Calculated properties

compound & symmetry & system & functional & remark & result & observed \\
\hline
InGa2P2As & I-4m2 & - & PET-OMat-S (machine-learned potential) & - & lowest zone-centre optic mode frequency (negative when imaginary) 67.17 cm⁻¹ & - \\
MgHgS2 & I41/amd & with the lattice vectors of MgCdS2 & DFT (LDA) & - & computed electronic band gap 0.0 eV & - \\
Na3TeF & Pm-3m & +3.6% uniaxial strain along [111] & SCAN0 & - & computed lowest direct bandgap 4.419 eV & - \\
MnCuZn6 & P4/mmm & +2% isotropic strain within the (001) plane & r2SCAN+rVV10 & - & average volume per atom 13 Å³ per atom & - \\
CsYBiH & P3m1 & - & PET-MAD-S 1.6 (machine-learned potential) & without LO-TO splitting & ω_max(Γ) 1275 cm⁻¹ & - \\
CaZrHf2O7 & C2 & +2% equibiaxial strain in (001), other strain components zero & DFT-r2SCAN & - & lowest zone-centre optic mode frequency (negative when imaginary) 68.22 cm⁻¹ & - \\
Ba2Sr2InGa3Al4 & I4mm & - & PET-OMat-S (machine-learned potential) & - & transverse acoustic velocity vT in polycrystalline form 2.034 km s⁻¹; Debye temperature (elastic) 220.7 K & - \\
Ga4In2As5Sb & P3m1 & - & PET-MAD-S 1.6 (machine-learned potential) & metallic, and in good metals electrons carry most of the heat; the lattice part leaves out scattering by electrons, so may be too high & lowest zone-centre optic mode frequency (negative when imaginary) 27.19 cm⁻¹; isotropic average of the lattice thermal conductivity tensor at 300 K 9.588 W m-1 K-1; lattice contribution to the thermal conductivity normal to the c axis at 300 K 11.67 W m-1 K-1; κL,c(300 K) 5.430 W m-1 K-1; isotropic average of the lattice thermal conductivity tensor at 300 K in the absence of isotopic disorder 9.716 W m-1 K-1 & - \\
Y2SSe2 & R-3m & - & DFT (LDA) & - & lowest zone-centre optic mode frequency (negative when imaginary) 60.38 cm⁻¹ & - \\
LaIr2Ga2 & I4/mmm & - & DFT-PBEsol & without LO-TO splitting & ω_max(Γ) 250 cm⁻¹ & - \\
RbKS5 & Cm & - & r2SCAN+SOC & - & computed lowest direct bandgap 1.810 eV & - \\
Y2GeBr2 & R-3m & - & rVV10 & - & average volume per atom 29 Å³ per atom & - \\
Sc2CoIn & P4/mmm & -0.5% biaxial strain in the (100) plane & WC & - & magnetic moment 0.2 Bohr magnetons per atom & - \\
stannite Cu2CdGeSe4 & I-42m & - & AM05 & without LO-TO splitting & ω_max(Γ) 256 cm⁻¹ & Cu2CdGeSe4 (Pmn21): highest zone-centre phonon 277 cm⁻¹ (powder, 295 K, micro-Raman) \\
Ba2CdTeO6 & R-3 & - & DD-RSH-CAM & - & computed lowest direct bandgap 4.273 eV & Ba2CdTeO6 (I4/m): band gap 3.3 eV (powder, diffuse reflectance) \\
Pd2B & C2/m & with the lattice vectors of Ni2B & DFT-HSE06 & - & computed electronic band gap 0.0 eV & - \\
Ba3CaTe4 & Cmmm & - & r2SCAN+D3(BJ) & - & computed electronic band gap 1.9 eV & - \\
SrSiO3 & R-3 & - & DFT (LDA) & - & average volume per atom 11 Å³ per atom & SrSiO3 (C2/c): volume 14.87 Å³/atom (293 K, diffraction) \\
RbBe4As3 & P4/mmm & with the lattice vectors of KBe4As3 & evGW@r2SCAN & - & computed electronic band gap 1.3 eV & - \\
CoNiAg & I4mm & - & DFT (LDA) & - & magnetic moment 0.7 Bohr magnetons per atom & - \\
Cu3Cd & Pm-3m & - & DFT-PBEsol & - & DOS within ~0.2 eV of EF 0.288 states/eV per atom; polarization-averaged intraband plasma energy 9.140 eV; (ρλ)_avg over directions 7.121 10⁻¹⁶ Ω m² & - \\
Hf3VN & Pm-3m & - & WC & doubtful: it includes the strain energy of another functional's geometry & enthalpy of formation -0.7 eV atom⁻¹ & - \\
Sr2LuSbO6 & C2/m & - & SevenNet-0 (machine-learned potential) & without LO-TO splitting & ω_max(Γ) 722 cm⁻¹ & - \\
AuCl & I41/amd & -1.5% biaxial strain in the (001) plane & MACE-MPA-0 (machine-learned potential) & - & elastic strain energy 0.692 meV per atom; half-trace of the in-plane stress tensor (compression negative) -0.252 GPa & - \\